{"formula": "Sc2Si", "sg": "P4/nmm", "xc": "LDA", "mean atomic volume [A^3/atom]": 19}
{"formula": "chalcopyrite zinc tin diarsenide", "case": "uniaxially strained by -0.8% along [001]", "xc": "PET-OMat-S+D3(BJ) (machine-learned potential)", "mean atomic volume [A^3/atom]": 25, "lab value": "unstrained ZnSnAs2 (I-42d): volume 25.04 Å³/atom (diffraction)"}
{"formula": "SrZnTeO5", "sg": "C2/c", "xc": "SevenNet-0 (machine-learned potential)", "mean atomic volume [A^3/atom]": 14}
{"formula": "SrMgCu2As2", "sg": "P-3m1", "xc": "PET-OMat-S (machine-learned potential)", "mean atomic volume [A^3/atom]": 19}